{"compound": "V₂NbTa₂C₅", "space_group": "Imm2", "system": "lattice parameters set to Ti₂NbTa₂C₅ values", "method": "DFT-r2SCAN", "density of states within about 0.2 eV of the Fermi energy [states/eV per atom]": 0.456}
{"compound": "Lu2CoRu5B4", "space_group": "Cmmm", "system": "-1% biaxial strain in the (010) plane", "method": "PET-OMAD-S (machine-learned potential)", "mean atomic volume [Å3/atom]": 12.2}
{"compound": "ordered TiSi₀.₅Ge₀.₅", "space_group": "Pmmm", "method": "DFT (LDA)", "remark": "without LO-TO splitting", "highest phonon wavenumber at q = 0 (without LO–TO splitting) [cm⁻¹]": 375}
{"compound": "TaS2", "space_group": "C2/m", "method": "optB88-vdW", "density of states within about 0.4 eV of the Fermi energy [states/eV per atom]": 0.476}
{"compound": "tellurium", "space_group": "Pm-3m", "system": "under biaxial strain of +1.5% in the (110) plane", "method": "DFT-PBEsol", "density of states within about 0.2 eV of the Fermi energy [states/eV per atom]": 0.576, "strain energy [meV atom⁻¹]": 2.808, "mean in-plane normal stress in the tension-positive convention [GPa]": 0.728}
{"compound": "double perovskite LiSr2ReO6", "space_group": "Fm-3m", "method": "DFT-PBE", "heat of formation [eV/atom]": -2.41}
{"compound": "ordered PtPdGe₀.₅Si₁.₅", "space_group": "Pm", "system": "-3% [001] uniaxial strain", "method": "DFT-r2SCAN", "mean atomic volume [Å3/atom]": 15.2}
{"compound": "Al3P2As", "space_group": "Imm2", "method": "DFT (LDA)", "mean atomic volume [Å3/atom]": 20.7}
{"compound": "RbLiNb2Se6", "space_group": "R32", "method": "PET-MAD-S 1.6 (machine-learned potential)", "heat of formation [eV/atom]": -0.86}
{"compound": "LaCr₃B₄O₁₂", "space_group": "R32", "method": "PBE+U", "heat of formation [eV/atom]": -2.85}
{"compound": "NaLaSn₂O₆", "space_group": "P4/mmm", "method": "TPSS", "remark": "doubtful: it includes the strain energy of another functional's geometry", "heat of formation [eV/atom]": -2.21}
{"compound": "ordered GaSb₀.₂₅As₀.₅P₀.₂₅", "space_group": "P-42m", "method": "PET-OMAD-S+D3(BJ) (machine-learned potential)", "C44 [GPa]": 49.38, "Poisson's ratio (Hill)": 0.267, "hardness (Vickers, empirical estimate) [GPa]": 5.656, "vL (polycrystal) [km s⁻¹]": 4.703, "polycrystalline shear wave velocity [km s⁻¹]": 2.651, "Debye temperature from elastic constants [K]": 310.3}
{"compound": "V₄GaS₈", "space_group": "F-43m", "system": "+1.2% [001] uniaxial strain", "method": "DFT-PBE", "remark": "doubtful: the average over energy may be far from the value at the Fermi level itself, and can even change the other way", "density of states within about 0.4 eV of the Fermi energy [states/eV per atom]": 0.406, "DOS spin polarization near EF [%]": -27.86}
{"compound": "LiGaO2", "space_group": "Pna21", "method": "GLLB-SC", "hole effective mass (harmonic mean over directions) [m_0]": 1.313}
{"compound": "Hf₅C₂N₃", "space_group": "C2/m", "system": "under biaxial strain of -3% in the (001) plane", "method": "DFT-PBE", "longest C–X distance (X = first-shell neighbor) [Å]": 2.295, "strain perpendicular to the (001) plane [%]": 1.656}
{"compound": "ReRh", "space_group": "P4/mmm", "method": "PET-OMAD-S (machine-learned potential)", "heat of formation [eV/atom]": -0.08}
{"compound": "willemite-II Si3N4", "space_group": "I-43d", "system": "at 15 GPa", "experimental value": "Si3N4 (amorphous) at ambient pressure: band gap 5.0 eV (298 K)", "method": "rSCAN", "calculated Eg [eV]": 4.84}
{"compound": "WSiC₂", "space_group": "Pmn2₁", "system": "under biaxial strain of +1.5% in the (010) plane", "method": "DFT-PBEsol", "mean atomic volume [Å3/atom]": 11.7}
{"compound": "4H-SiC", "space_group": "P63mc", "system": "+1.6% biaxial strain in the (0001) plane", "experimental value": "unstrained SiC (27-layer polytype, R3m): volume 10.34 Å³/atom (diffraction)", "method": "GFN1-xTB (tight binding)", "mean atomic volume [Å3/atom]": 11.6}
{"compound": "fcc tin", "experimental value": "Sn (I41/amd): volume 27.05 Å³/atom (diffraction)", "method": "DFT-r2SCAN", "mean atomic volume [Å3/atom]": 27.4}
{"compound": "GaB₂N₂As", "space_group": "Cm", "system": "under biaxial strain of +1.2% in the (001) plane", "method": "DFT (LDA)", "strain energy [meV atom⁻¹]": 3.325, "mean in-plane normal stress in the tension-positive convention [GPa]": 4.627}
{"compound": "eta-AuSn₄", "space_group": "Ccce", "experimental value": "AuSn4 (Aea2): volume 24.84 Å³/atom (diffraction)", "method": "PBE+D3(BJ)", "mean atomic volume [Å3/atom]": 25.2}
{"compound": "HfNbN₂", "space_group": "Imma", "system": "P = 5 GPa", "method": "PET-OMat-S (machine-learned potential)", "mean atomic volume [Å3/atom]": 11.2}
{"compound": "Hf₃Co₃Ge₂Si", "space_group": "P-6", "method": "MACE-MPA-0 (machine-learned potential)", "remark": "without LO-TO splitting", "highest phonon wavenumber at q = 0 (without LO–TO splitting) [cm⁻¹]": 375}